PBEsol gives Ba2TiSnO6 in Fm-3m a volume of 13.3 Å³/atom.
PBEsol0 predicts that tetragonal indium aluminum nitride In₂AlN₃ in I4̄m2 has a calculated smallest direct gap of 2.050 eV.
PBE predicts that monoclinic zirconium tantalum niobium nitride ZrTa₂Nb₃N₆ in C2/m (at 8 GPa) has a longest distance from Ta to its first shell of neighbours of 2.182 Å and a change in volume of -2.645 %.
r2SCAN predicts that CsCl-type TiFe (under biaxial strain of +3.6% in the (001) plane, other dimensions fixed) (remark: doubtful) has a density of states within about 0.2 eV of the Fermi level of 0.195 states/eV per atom.
PBE predicts that cubic CaTiO3 in Pm-3m (started as Pm-3m) has an energy of formation of -3.09 eV/atom. In the lab, CaTiO3 (Pnma) shows a formation enthalpy of -1660.6 kJ/mol, or -3.4422 eV/atom (298 K).
PET-OMAD-S (machine-learned potential) gives tetragonal tungsten trioxide in P4̄2₁m (+2.4% (001) biaxial strain) an energy relative to the unstrained cell of 6.770 meV/atom and a mean in-plane stress, positive in tension of 2.592 GPa.
LDA predicts that wurtzite ZnO in P63mc has a calculated band gap of 1.05 eV. Experimentally, ZnO (P63mc) has a band gap of 3.28 eV (powder, 300 K, photoluminescence).
PBEsol predicts that C11b tungsten disilicide has a volume of 13.4 Å³/atom. Measurements on it find a volume of 13.48 Å³/atom (diffraction).
EAM (force field) gives tetragonal intermetallic Pd₂Fe₃ in I4/mmm a bulk modulus of 173 GPa.
PBE predicts that orthorhombic barium calcium titanium oxide BaCaTi₂O₆ in Imm2 has a volume of 12.7 Å³/atom.
PBEsol gives monoclinic tantalum niobium oxide TaNbO₅ in P2/m (under biaxial strain of +2.25% in the (001) plane, other dimensions fixed) a mean electron mass of 1.14 m_e.
SevenNet-0 (machine-learned potential) gives tetragonal tin magnesium oxide SnMgO₂ in P4/nmm (remark: doubtful: it includes the strain energy of another functional's geometry) an energy of formation of -1.79 eV/atom.
PBEsol predicts that Hg3Sb2P4 in P-43m has an energy of formation of 0.34 eV/atom.
HSE06 gives PtS in P42/m (on the lattice of PdS) a calculated smallest direct gap of 1.264 eV. Experimentally, unstrained PtS (P42/mmc) has an optical gap of 1.4 eV (at an unstated temperature, by diffuse reflectance).
PBEsol predicts that tetragonal Hf₂SnSiO₈ in I4̄m2 (under biaxial strain of +2% in the (001) plane, other dimensions fixed) has an energy relative to the unstrained cell of 12.16 meV/atom and a mean in-plane stress, positive in tension of 7.863 GPa.
r2SCAN predicts that orthorhombic intermetallic CoAuSn₈ in C222 has a volume of 23.7 Å³/atom.
LDA predicts that rosiaite-type nickel antimonate in P3̄1m has a net moment of 0.22 μB/atom.
PBE+D3 predicts that rhombohedral boron phosphide in R3̄m has an elastic constant C33 of 402.4 GPa and an elastic constant C44 of 145.4 GPa.
rev-vdW-DF2 predicts that Sn2Ti2SSe7 in P3m1 (+0.8% uniaxial strain along [11-20]) has a mean transverse strain of -0.222 %.
LDA predicts that tetragonal intermetallic Cu₂TiPd in P4/mmm has a density of states within about 0.2 eV of the Fermi level of 1.704 states/eV per atom, a mean Fermi velocity of 1.654 10⁵ m/s, a spin polarisation near the Fermi level of 5.03 % and a largest spin moment on one atom of 0.159 μB.
PBE0@PBE gives monoclinic Sr₂ZnTeO₆ in C2/m a calculated band gap of 3.95 eV. When it is measured, the band gap is 4.14 eV (powder, 298 K, diffuse reflectance).
LDA gives cubic AlLaO3 in Pm-3m (+1% uniaxial strain along [110]) a volume of 10.5 Å³/atom. In experiments on unstrained AlLaO3 (Pm-3m), the volume is 11.08 Å³/atom (diffraction).
PBEsol predicts that cubic carbon in Fd3̄m (+0.5% (111) biaxial strain) has a lattice constant a of 3.568 Å, a density of 3.513 g/cm³, a mean distance to the nearest neighbour of 1.540 Å, a shortest distance from C to its first shell of neighbours of 1.540 Å, a longest distance from C to its first shell of neighbours of 1.547 Å and a strain normal to the (111) plane of -0.054 %. Experimentally, unstrained C (diamond, Fd-3m) has a = 3.567 Å (300 K) and a density of 3.51 g/cm³ (type IIa).
PET-MAD-S 1.6 (machine-learned potential) gives rhombohedral tantalum niobium carbide Ta₃Nb₂C₅ in R3̄m (-0.5% (0001) biaxial strain) an energy relative to the unstrained cell of 0.629 meV/atom and a mean in-plane stress, positive in tension of -1.726 GPa.
r2SCAN gives Ga6Al2TeSe7 in P3m1 (remark: doubtful: it includes the strain energy of another functional's geometry) an energy of formation of -0.69 eV/atom.
PBEsol gives orthorhombic intermetallic Mg₃Cu₅ in C222 (uniaxial [001] strain of +2%) a density of states within about 0.2 eV of the Fermi level of 0.310 states/eV per atom, an energy relative to the unstrained cell of 1.140 meV/atom and a uniaxial stress, positive in tension of 1.518 GPa.
HSE06@PBE predicts that trigonal Zn₂SSe in P3m1 has a calculated band gap of 2.41 eV.
r2SCAN gives monoclinic hafnium zirconium silicide HfZrSi₃ in Cc (-2.4% (001) biaxial strain) a volume of 16.0 Å³/atom.
PBEsol predicts that macedonite (lead titanate) (uniaxial [110] strain of +3%) (remark: doubtful) has a lowest optical phonon at the zone centre (negative if imaginary) of 48.60 cm⁻¹.
PBEsol gives PbTaCSn in P3m1 an energy of formation of 0.74 eV/atom.
MACE-MPA-0 (machine-learned potential) gives tetragonal intermetallic IrPtAl₂ in P4/mmm an energy of formation of -0.94 eV/atom.
PBEsol gives tetragonal diindium pentatelluride in I4/m (remark: without LO-TO splitting) a top optical phonon of 188 cm-1.